We ran PET-MAD-S 1.6 (machine-learned potential) on CaZnBiF [P4/nmm] (remark: doubtful: the cell is unstable against strain in DFT) and found that its compression modulus is 48 GPa.

We ran PBE+D3(BJ) on BiVS4 [P2/m] (+3% biaxial strain in the (100) plane, other dimensions held) and found that its mean nearest-neighbor separation is 2.439 angstrom, its shortest S–X distance (X in the first shell) is 2.342 angstrom and its maximum first-shell bond length around sulfur is 2.424 angstrom.

When Sn6SSe5 [Amm2] is calculated with rev-vdW-DF2 (remark: doubtful: the gap is so narrow that the bands may be inverted), the me* is 0.22 m_e.

We ran GGA-PBE on Sr3Ru2SnO9 [P4/mmm] (-2% biaxial strain parallel to (110)) and found that its electron spin polarization in an energy window around EF is -16.14 %, its largest on-site spin moment is 1.386 μB, its E_strain is 10.44 meV per atom and its average in-plane stress (tensile positive) is -6.381 GPa.

We ran MACE-MPA-0 (machine-learned potential) on lead zirconate titanate 50/50 [Pmm2] and found that its volume is 14.7 Å^3/atom.

When CuCr2O3 [C2/m] (keeping the CuNi2O3 lattice) is calculated with GGA-PBEsol, the largest on-site spin moment is 3.302 μB.

We ran r2SCAN meta-GGA on 1T-platinum(IV) selenide [P-3m1] (-2% biaxial strain parallel to (0001)) and found that its electronic density of states near the Fermi level (within about 0.2 eV) is 0.187 states/eV per atom.

When WMo3Se8 [P-6m2] (-1% uniaxial deformation along [1-100]) is calculated with HSE06@PBE, the theoretical direct band gap is 2.035 eV.

We ran GGA-PBEsol on Zr2TiGeO8 [Cm] (under 20 GPa pressure) and found that its volume is 11.7 Å^3/atom.

We ran GGA-PBEsol on Cu2GaInO4 [P-3m1] and found that its compression modulus is 146 GPa.

We ran GGA-PBE on ZrTi2Mo2N5 [C2/m] (-2% biaxial strain parallel to (001)) and found that its theoretical band gap Eg is 0.00 eV.

When dibarium silicate [Pnma] (under 6 GPa pressure) is calculated with PET-OMat-S (machine-learned potential), the volume is 15.5 Å^3/atom. Experimentally, Ba2SiO4 (Pnma) at ambient pressure has a volume of 15.84 Å³/atom (diffraction).

When LiLaPbP2 [Pmmm] is calculated with PET-OMAD-S (machine-learned potential), the E_form is -0.71 eV per atom.

We ran LDA (VWN) on Sc5N4P [C2/m] (-0.5% uniaxial deformation along [010]) and found that its electronic density of states near the Fermi level (within about 0.2 eV) is 0.089 states/eV per atom.

We ran RPBE on CaHfCd6 [P4/mmm] (+1.6% uniaxial deformation along [100]) and found that its electronic density of states near the Fermi level (within about 0.2 eV) is 0.604 states/eV per atom.

When InGaAs2 [P3m1] is calculated with revTPSS, the volume is 25.7 Å^3/atom.

We ran rev-vdW-DF2 on MoSSe [P-3m1] (under 2 GPa pressure) and found that its electronic density of states near the Fermi level (within about 0.2 eV) is 0.399 states/eV per atom.

When a sheet of CdBr2 (on the lattice of CdCl2) is calculated with GGA-PBE, the me* is 0.38 m_e.

When ThAu [Cmcm] (+1.5% biaxial strain in the (001) plane) is calculated with r2SCAN meta-GGA, the electronic density of states near the Fermi level (within about 0.2 eV) is 1.046 states/eV per atom, the mean Fermi speed is 3.389 10⁵ m/s, the E_strain is 3.800 meV per atom and the average in-plane stress (tensile positive) is 1.551 GPa.

We ran DFT-LDA on ZB indium monophosphide and found that its volume is 24.9 Å^3/atom. As measured, it has a volume of 25.41 Å³/atom (diffraction).

We ran GGA-PBEsol on PbZr3O4F6 [Fm-3m] and found that its unit-cell edge length a is 10.90 angstrom, its mass per unit volume is 6.756 g/cc, its mean nearest-neighbor separation is 2.179 angstrom, its shortest Pb–X distance (X in the first shell) is 2.528 angstrom and its maximum first-shell bond length around lead is 2.528 angstrom.

When Cu2ScGaO4 [P312] is calculated with MACE-MPA-0 (machine-learned potential), the GH is 47.19 GPa, the Hill Young's modulus EH is 126.5 GPa, the highest zone-center phonon frequency of the computed cell is 702.1 cm-1 and the total-energy difference E − E(ordered P-3m1) is 6.910 meV per atom.

When GeSn2N4 [Pm] is calculated with r2SCAN meta-GGA, the me* is 0.16 m_e.

When MoSiC2 [R3m] is calculated with PET-OMat-S (machine-learned potential), the volume is 11.6 Å^3/atom.

When inverse spinel magnesium gallium oxide [Imma] is calculated with r2SCAN meta-GGA, the compression modulus is 197 GPa. In the lab, MgGa2O4 (spinel, Fd-3m) shows a bulk modulus of 192 GPa (derived from measured elastic constants).

We ran GGA-PBEsol on Sr3HfMn2O9 [P4mm] (-2.25% biaxial strain in the (001) plane) and found that its electronic density of states near the Fermi level (within about 0.4 eV) is 0.268 states/eV per atom, its electron spin polarization in an energy window around EF is -27.65 %, its largest on-site spin moment is 2.626 μB, its E_strain is 5.917 meV per atom and its average in-plane stress (tensile positive) is -4.103 GPa.

When hexagonal diamond elemental silicon [P6_3/mmc] is calculated with EDIP (force field), the energy difference ΔE with respect to the I-43m phase is -180.8 meV per atom.

When copper monoxide [P4_2/mmc] (under 8 GPa pressure) is calculated with TPSS, the electronic density of states near the Fermi level (within about 0.2 eV) is 0.545 states/eV per atom and the mean Fermi speed is 3.064 10⁵ m/s.

We ran GGA-PBEsol on Ti2RhGa [Pmmm] and found that its volume is 14.7 Å^3/atom.

We ran GGA-PBE on scandium orthoniobate [P-4m2] and found that its volume is 10.9 Å^3/atom.

When HfZrTiS6 [P3m1] is calculated with MACE-MPA-0 (machine-learned potential) (remark: without LO-TO splitting), the highest phonon wavenumber at q = 0 (without LO–TO splitting) is 330 cm-1.

When KScTi2O6 [P4/mmm] is calculated with GW (G0W0 from PBE), the theoretical band gap Eg is 3.08 eV.